{"compound": "AgCuAl2", "space_group": "P4mm, #99", "system": "(110)-oriented surface, 9.9 Å thick layer", "method": "DFT (PBEsol)", "surface energy [J/m2]": 1.23}
{"compound": "TiTe2", "space_group": "Fd-3m", "system": "(001) surface, 5.4 Å film", "method": "DFT (PBE)", "remark": "doubtful", "density of states within about 0.2 eV of the Fermi level [states/eV per atom]": 0.162}
{"compound": "InAl3AsP3", "space_group": "Cm, #8", "method": "GFN1-xTB (tight binding)", "volume [Å³/atom]": 22.5}
{"compound": "CrSi2", "space_group": "I4/mmm", "system": "(110) surface, 10.8 Å film", "method": "r2SCAN meta-GGA", "remark": "doubtful: it includes the strain energy of another functional's geometry", "surface energy [J/m2]": 2.17}
{"compound": "copper(I) iodide (CuI)", "space_group": "P3m1, #156", "method": "PBE+D3(BJ)", "electron effective mass [m_e]": 0.21, "lab value": "CuI (F-43m): electron mass 0.3 m_e (quoted handbook value)"}
{"compound": "TiMoN2", "space_group": "P-6m2, #187", "method": "MACE-MPA-0 (machine-learned potential)", "elastic constant C44 [GPa]": 86.11}
{"compound": "InGaPSb", "space_group": "Pmm2", "method": "DFT (PBEsol)", "lattice constant a [Å]": 4.186, "lattice constant b [Å]": 4.253, "lattice constant c [Å]": 6.030}
{"compound": "BAl3P2As2", "space_group": "P3m1, #156", "system": "neutral phosphorus vacancy defect (Vac_P) (next to 4 Al), supercell size: 32 atoms, reference: pure elements", "method": "MACE-MPA-0+D3(BJ) (machine-learned potential)", "formation energy [eV]": 3.32}
{"compound": "ordered Sb2S1.5Te1.5", "system": "2D slab", "method": "PBE+D3", "ionization potential [eV]": 5.27}
{"compound": "NaLiAl2O4", "space_group": "C2/m, #12", "system": "(010)-oriented surface, 5.7 Å thick layer", "method": "HSE06@PBE", "calculated band gap [eV]": 5.21}
{"compound": "Mn6Ni16P7", "space_group": "Fm-3m", "method": "DFT (PBEsol)", "formation energy [eV/atom]": -0.48}
{"compound": "IrCo2Ni", "space_group": "Pmmm, #47", "system": "(110)-oriented surface, 8.4 Å thick layer", "method": "DFT (PBE)", "remark": "not the ground state", "magnetic moment [μB/atom]": 1.16}
{"compound": "ordered Cd0.5Hg0.5Te", "space_group": "R3m, #160", "system": "(11-20)-oriented surface, 9.4 Å thick layer", "method": "DFT (PBE)", "surface energy [J/m2]": 0.15}
{"compound": "Cu", "system": "(110) film, about 11 Å thick, with Ag for the outermost Cu", "method": "DFT (PBEsol)", "density of states within about 0.2 eV of the Fermi level [states/eV per atom]": 0.292}
{"compound": "WMoN2", "space_group": "P3m1", "system": "B substituting for N (site 3 of 4), 25% B", "method": "DFT (PBE)", "lattice constant a [Å]": 2.889, "lattice constant c [Å]": 11.60, "mean distance from the doped site to its 6 nearest neighbours [Å]": 2.229, "change in volume per atom [%]": 2.685}
{"compound": "TiVSi4", "space_group": "F222", "system": "(110) surface, 4.0 Å film", "method": "DFT (PBEsol)", "mean distance to the nearest neighbour [Å]": 2.487, "distance between the film's outermost nuclei [Å]": 2.338, "shortest distance between two atoms [Å]": 2.436}